{"formula": "TiVC2", "sg": "P63/mmc", "case": "(11-20) slab, 7.4 Å thin film", "xc": "HSE06 hybrid DFT", "total magnetic moment per atom [μB/atom]": 0.2}
{"formula": "Ta2NbAsP2", "case": "(010)-oriented film, film thickness ca. 15 Å, Miller–Bravais indices {10-10} in the hexagonal parent, V substitution at the outermost Ta positions", "xc": "DFT (PBEsol)", "total magnetic moment per atom [μB/atom]": 0.2}
{"formula": "IrCu3Al6", "case": "(11-20)-oriented film, approx. thickness 8 Å, Ti instead of the outermost Al", "xc": "DFT-LDA", "total magnetic moment per atom [μB/atom]": 0.0}
{"formula": "L12 TaCo3", "case": "(311) slab, 5.4 Å thin film", "xc": "optB88-vdW", "total magnetic moment per atom [μB/atom]": 0.6}
{"formula": "Co4Ni", "sg": "C2/m", "case": "(001) slab, 10.5 Å thin film", "xc": "DFT (PBEsol)", "total magnetic moment per atom [μB/atom]": 1.5}
{"formula": "Co4PdNi", "sg": "P3m1", "xc": "DFT (PBEsol)", "total magnetic moment per atom [μB/atom]": 1.3}
{"formula": "V5CrPd2", "sg": "P-4m2", "xc": "DFT (PBEsol)", "total magnetic moment per atom [μB/atom]": 0.1}
{"formula": "CoNiCu4", "sg": "R-3m", "case": "(11-20) slab, 3.8 Å thin film", "xc": "DFT (PBEsol)", "total magnetic moment per atom [μB/atom]": 0.3}
{"formula": "NbNiSi2", "sg": "P4/nmm", "case": "(100) surface, 8.9 Å film", "xc": "WC", "total magnetic moment per atom [μB/atom]": 0.0}
{"formula": "MnCu3Al4", "sg": "P4/mmm", "case": "(110) surface, 6.2 Å film", "xc": "r2SCAN meta-GGA", "total magnetic moment per atom [μB/atom]": 0.4}
{"formula": "TaMoSi", "case": "(010)-oriented film, approximately 12 Å in thickness, {100}-oriented in the parent tetragonal frame, vanadium in place of the outermost tantalum", "xc": "HSE06 hybrid DFT", "total magnetic moment per atom [μB/atom]": 0.2}
{"formula": "NiPt", "sg": "P3m1", "xc": "MGGAC", "total magnetic moment per atom [μB/atom]": 0.6, "experimental value": "Ni0.5Pt0.5 (alloy, Fm-3m): saturation moment per atom 0.22 μB (average moment per atom)"}
{"formula": "BaVNiAs2", "sg": "I-4m2", "xc": "r2SCAN meta-GGA", "total magnetic moment per atom [μB/atom]": 0.2}
{"formula": "Eu5Pd2", "sg": "C2/c", "xc": "r2SCAN meta-GGA", "total magnetic moment per atom [μB/atom]": 5.2}
{"formula": "VCrFe2", "sg": "F-43m", "xc": "AM05", "total magnetic moment per atom [μB/atom]": 0.7}
{"formula": "Hf5Co4Pd", "sg": "P4/mmm", "case": "(101) surface, 9.2 Å film", "xc": "r2SCAN+rVV10", "total magnetic moment per atom [μB/atom]": 0.5}